moganite-type AlPO₄, fluorine interstitial by r2SCAN, against HSE06's band edges → acceptor level above the VBM 2.62 eV, deepest defect level measured from the nearest band edge 2.62 eV
monoclinic Zr₄C₃ (C2/m), niobium dissolved at low concentration by r2SCAN → ΔH_sol(Nb) 0.09 eV, solution enthalpy ΔH_sol of Nb at the solid solubility limit 0.09 eV, volume change per Nb solute atom -3.7 Å³
cubic Zr₄Cu₂N (Fd3̄m) by HSE06 (remark: the magnetic order is undecided) → net magnetic moment μ 0.21 Bohr magnetons per atom
orthorhombic La₄Pd₃Zn (Pmm2) by r2SCAN → bulk modulus B 61 GPa
Mg3CdTe4 (P-4m2), interstitial B by r2SCAN+rVV10 → E_bind (single B interstitial) -4.46 eV, effective volume of one added boron atom 20.2 Å³, net cell magnetic moment change ΔM for one added B atom 1 μB
hexagonal LiBC (P6₃/mmc) by r2SCAN → rigidity modulus 140 GPa, tensile modulus 324 GPa
monoclinic Ca₂₃AgHf₄O₃₂ (P2/m) by r2SCAN → V/N 14.4 Å3/atom
triclinic Pd₄Cu₅Si (P1̄), (2 0 1) slab by r2SCAN → workfunction 4.83 eV
monoclinic Cu₂ScO₄ (C2/c) by r2SCAN → heat of formation -1.82 eV/atom
orthorhombic AgZnGaTe₃ (C222₁) by r2SCAN+rVV10 → rigidity modulus 20 GPa, tensile modulus 53 GPa
rock-salt PbTe, no spin by HSEsol → V/N 33.3 Å3/atom [measured: PbTe (Fm-3m): volume = 33.61 Å³/atom (298 K, diffraction)]
orthorhombic ThWSi₂ (Pnma), (2 1 0) slab by LDA → surface energy σ 1.76 J/m2
monoclinic Ag₂HgSe₂ (P2₁/c), (1 0 1) slab by r2SCAN+rVV10 → surface energy σ 0.47 J/m2
trigonal Lu₃SeS₂ (P3̄m1) by r2SCAN+rVV10 → V/N 19.9 Å3/atom
Hf2Mo2C3 (R-3m) by r2SCAN → rigidity modulus 137 GPa, tensile modulus 350 GPa
orthorhombic Gd₃FeO₆ (Cmc2₁) by HSE06 → calculated bandgap energy 4.35 eV
stannite-type Cu₂HgGeTe₄ by HSE06 → calculated bandgap energy 0.42 eV
orthorhombic CaIrGe₂ (Immm) by r2SCAN → volumetric mass density 8.10 g/cm³, formation energy with respect to competing phases 23 meV atom⁻¹, E_coh 4.89 eV/atom, density of states at the Fermi level 0.51 per eV per atom
SrCu3Ru4O12 (Im-3) by r2SCAN → heat of formation -1.28 eV/atom
orthorhombic Nb₂BN (Cmcm) by r2SCAN → V/N 11.0 Å3/atom
orthorhombic Co₂AlO₄ (Imma), (0 1 3) slab by r2SCAN (remark: may be polar) → surface energy σ 1.82 J/m2
β-Mo₂N, (1 0 0) slab by r2SCAN → workfunction 3.96 eV [measured: Mo2N (phase not stated): work function = 5.33 eV]
cubic Ni₃₂B (P4̄3m), no spin by r2SCAN → volumetric mass density 9.14 g/cm³, E_coh 4.53 eV/atom, density of states at the Fermi level 2.893 per eV per atom
monoclinic CuI₃ (P2/c) by HSE06 → calculated lowest direct bandgap 1.12 eV